First-principles data

We ran r²SCANh on antigorite m = 17 (Mg<sub>48</sub>Si<sub>34</sub>O<sub>85</sub>(OH)<sub>62</sub>) and found that its calculated VBM–CBM gap is 6.08 eV.
When SnGeS<sub>3</sub> (P2<sub>1</sub>/c) (after r2SCAN+rVV10 structural relaxation) is calculated with r²SCANh, the calculated VBM–CBM gap is 2.19 eV. As measured, it has a band gap of 2.23 eV.
When orthorhombic ZnAs (at the r2SCAN geometry) is calculated with G0W0 from PBE, the calculated VBM–CBM gap is 0.72 eV. Measurements on it find a band gap of 0.9 eV (diffuse reflectance).
We ran revPBE+D3 on SrIn2As2 (P63/mmc) and found that its calculated VBM–CBM gap is 0.00 eV.
We ran optB86b-vdW on BaCuTeF (P4/nmm) and found that its calculated VBM–CBM gap is 0.93 eV. Experimentally, BaCuTeF (P4/nmm) has a band gap of 2.3 eV (P4/nmm, 298 K, bulk).
When chalcopyrite MgSiP2 (I-42d) is calculated with revPBE+D3, the calculated VBM–CBM gap is 1.13 eV. When it is measured, the band gap is 2.34 eV (chalcopyrite, UV-vis-NIR transmittance).
We ran TASK on rutile-type MnF<sub>2</sub> (r2SCAN+U relaxed structure) and found that its calculated VBM–CBM gap is 5.39 eV. When it is measured, the band gap is 9.0 eV (rutile).
We ran HSE06 on tetragonal TlInSe<sub>2</sub> (after r2SCAN+rVV10 structural relaxation) and found that its calculated VBM–CBM gap is 1.10 eV. When it is measured, the band gap is 1.21 eV (single crystal, indirect).
We ran HSE06 on CuB2O4 (I-42d) and found that its calculated VBM–CBM gap is 3.77 eV. In the lab, CuB2O4 (I-42d) shows a band gap of 4.0 eV (tetragonal, single crystal, optical absorption).
When lithium zinc tin selenide (Li<sub>2</sub>ZnSnSe<sub>4</sub>) (Pc) (at the r2SCAN geometry) is calculated with CAM-B3LYP, the calculated VBM–CBM gap is 5.11 eV. Experimentally, it has a band gap of 1.87 eV (monoclinic).
When NaGe3P3 (Pmc21) (on the r2SCAN structure) is calculated with HSE06 with spin-orbit coupling, the calculated VBM–CBM gap is 1.80 eV. When NaGe3P3 (Pmc21) is measured, the band gap is 2.06 eV (powder, diffuse reflectance).
We ran PBEsol on barium indium selenide (Ba<sub>2</sub>In<sub>2</sub>Se<sub>5</sub>) (Pbca) and found that its calculated VBM–CBM gap is 1.37 eV.
We ran HISS on CeWO4Cl (Pc) (on the r2SCAN+U structure) and found that its calculated VBM–CBM gap is 4.07 eV.
When Sc3CrO6 (R-3) is calculated with revTPSS, the calculated VBM–CBM gap is 2.26 eV.
When zircon-type YAsO<sub>4</sub> (I4<sub>1</sub>/amd) (at the r2SCAN geometry) is calculated with G0W0 from r²SCAN, plus r²SCAN's shift by spin-orbit coupling, the calculated VBM–CBM gap is 7.19 eV.
We ran an optimally tuned hybrid with spin-orbit coupling on Bi<sub>7</sub>O<sub>5</sub>F<sub>11</sub> (C2) (at the r2SCAN geometry) and found that its calculated VBM–CBM gap is 5.33 eV. As measured, it has a band gap of 4.05 eV (UV-vis diffuse reflectance).